Computed values

HSE06 hybrid DFT run on wurtz-kesterite SnCoLi2S4 finished: computed widest DOS gap near the Fermi level EF = 3.006 eV, computed ε(lowest unoccupied) − ε(highest occupied) = 3.006 eV, highest spin moment of any atom = 2.592 μ_B [experiment: band gap = 2.42 eV (monoclinic)]
HSE06+D3(BJ) run on Sb2AsS2 (C2/m), Fe substituting for Sb (3-fold site), 1 in 12 (remark: doubtful: the moment doesn't fit the electron count, so bands are partly filled on this k-mesh) finished: computed widest DOS gap near the Fermi level EF = 0.619 eV, computed ε(lowest unoccupied) − ε(highest occupied) = 0.000 eV, net spin magnetisation per cell = 3.5 μ_B, highest spin moment of any atom = 3.361 μ_B
r2SCAN meta-GGA run on zinc-blende BeSe, bismuth at the beryllium position (BiBe), substituted fraction x = 1/27 finished: computed widest DOS gap near the Fermi level EF = 1.629 eV, computed ε(lowest unoccupied) − ε(highest occupied) = 0.000 eV [experiment: undoped BeSe (F-43m): band gap = 4.2 eV]
mBJ run on zinc-blende MgSe (F-43m, #216) finished: computed widest DOS gap near the Fermi level EF = 4.022 eV, computed ε(lowest unoccupied) − ε(highest occupied) = 4.022 eV [experiment: band gap = 4.0 eV (zincblende)]
LDA+U run on SrSm2Al2O7 (I4/mmm), N substituting for O (site 3 of 3), 14.3% N (remark: doubtful: the cells may be in different spin or electronic states, so their differences needn't come from the stated change) finished: computed widest DOS gap near the Fermi level EF = 0.884 eV
HSE06 hybrid DFT run on Mg2SiO4 (Fd-3m), As substituting for Si, 1 in 8 finished: computed widest DOS gap near the Fermi level EF = 3.205 eV, computed ε(lowest unoccupied) − ε(highest occupied) = 1.613 eV, net spin magnetisation per cell = 1 μ_B, highest spin moment of any atom = 0.193 μ_B [experiment: undoped Mg2SiO4 (forsterite, Pnma): band gap = 8.7 eV (300 K, normal-incidence specular reflectance)]
DFT-LDA run on trigonal Mg2SrH6 (P-31m, #162), gold at the magnesium position (AuMg), substituted fraction x = 1/6 finished: computed widest DOS gap near the Fermi level EF = 1.094 eV, computed ε(lowest unoccupied) − ε(highest occupied) = 0.000 eV
HSE06 hybrid DFT run on orthorhombic ordered Ge0.625Si0.375 (Amm2, #38) finished: computed widest DOS gap near the Fermi level EF = 0.845 eV, computed ε(lowest unoccupied) − ε(highest occupied) = 0.845 eV
HSE06+D3(BJ) run on rhombohedral SnS2 (R-3m, #166) finished: computed widest DOS gap near the Fermi level EF = 2.158 eV, computed ε(lowest unoccupied) − ε(highest occupied) = 2.158 eV [experiment: SnS2 (P-3m1): band gap = 2.28 eV (single crystal, XPS and inverse photoemission)]
HSE06 hybrid DFT run on orthorhombic HgCdSSe (Pmn21, #31) finished: computed widest DOS gap near the Fermi level EF = 0.886 eV, computed ε(lowest unoccupied) − ε(highest occupied) = 0.886 eV
r2SCAN+D3(BJ) run on cubic OsYRa2O6 (Fm-3m, #225), selenium at the oxygen position (SeO), substituted fraction x = 1/18 (remark: not the ground state; doubtful: the cell isn't fully relaxed) finished: computed widest DOS gap near the Fermi level EF = 0.408 eV, computed ε(lowest unoccupied) − ε(highest occupied) = 0.408 eV
RS-DDH run on triclinic PdK4P2S8 (P-1, #2) finished: computed widest DOS gap near the Fermi level EF = 3.651 eV, computed ε(lowest unoccupied) − ε(highest occupied) = 3.651 eV
PBEsol+D3(BJ) run on Ga4AlAs5 (I-4m2), Te substituting for As (site 1 of 3), 1 in 15 finished: computed widest DOS gap near the Fermi level EF = 0.574 eV, computed ε(lowest unoccupied) − ε(highest occupied) = 0.000 eV [experiment: Al0.2Ga0.8As (alloy, F-43m): band gap = 1.76 eV (film, low temperature, -400 mV bias, photocurrent onset)]
HSE06 hybrid DFT run on 3R β-CuCNS (R3m, #160), antimony at the carbon position (SbC), substituted fraction x = 1/8 (remark: doubtful) finished: computed widest DOS gap near the Fermi level EF = 1.237 eV [experiment: undoped CuCNS (beta, hexagonal (rhombohedral), R3m): band gap = 3.6 eV (powder, UV-visible absorption)]
HSE06 hybrid DFT run on hexagonal BiSnRb (P63mc, #186), barium at the rubidium position (BaRb), substituted fraction x = 1/8 finished: computed widest DOS gap near the Fermi level EF = 0.200 eV, computed ε(lowest unoccupied) − ε(highest occupied) = 0.000 eV
AM05 run on tetragonal double perovskite WZnSr2O6 finished: computed widest DOS gap near the Fermi level EF = 3.098 eV, computed ε(lowest unoccupied) − ε(highest occupied) = 3.098 eV